formula & symmetry & system & theory & remark & V/N [Å3/atom] & lab value \\
\hline
ordered W$_{0.5}$Mo$_{0.5}$ & Ama2, No. 40 & biaxial ε$_∥$ = +2.4%, (010) plane & DFT (PBEsol) & - & 16.2 & - \\
Pd$_2$Ge & P6$_3$/mmc, No. 194 & - & DFT (PBEsol) & - & 14.6 & - \\
NbMo3S8 & Imm2 & - & PBE+D3(BJ) & - & 17.5 & - \\
Al$_3$BP$_2$As$_2$ & Pmm2, No. 25 & - & DFT (PBE) & - & 19.7 & - \\
MnP-type FeP & Pnma & +2% biaxial strain in the (001) plane & DFT (PBEsol) & not the ground state & 11.2 & unstrained FeP (Pnma): volume = 11.80 Å³/atom (diffraction) \\
BaPbZr2O6 & Pmm2 & -3% biaxial strain in the (010) plane & DFT (PBE) & - & 14.4 & - \\
Ba$_3$SrTa$_2$O$_9$ & P$\bar{3}$m1, No. 164 & biaxial ε$_∥$ = -0.8%, (11$\bar{2}$0) plane & DFT (PBEsol) & - & 15.2 & unstrained Ba3SrTa2O9 (P63/mmc): volume = 16.34 Å³/atom (diffraction) \\
Zr$_2$GeSiS$_2$ & P$\bar{4}$m2, No. 115 & biaxial ε$_∥$ = -0.8%, (001) plane & LAK & - & 17.8 & - \\
ReMo3S8 & Pmm2, orthorhombic & ε_biax = +0.8% in the (010) plane & r²SCAN+D3(BJ) & - & 18.0 & - \\
CdZnSe2 & P-4m2 & - & r2SCAN meta-GGA & - & 25.6 & - \\
Au$_3$CdNiSe$_4$ & P$\bar{4}$3m, No. 215 & - & DFT (PBE) & - & 25.2 & - \\
Co$_2$Ag$_3$Cu & P2/m, No. 10 & - & PET-OMat-S (machine-learned potential) & - & 14.7 & - \\
Mg4SiGe3 & Amm2 & - & DFT (PBEsol) & - & 19.1 & - \\
WReS$_4$ & P2$_1$/m, No. 11 & P = 3 GPa & r²SCAN+D3(BJ) & - & 17.3 & - \\
TaWS$_4$ & P$\bar{6}$m2, No. 187 & - & rev-vdW-DF2 & - & 18.6 & - \\
delta-GaSe & P63mc & - & PBE+D3(BJ) & - & 24.6 & volume = 24.41 Å³/atom (diffraction) \\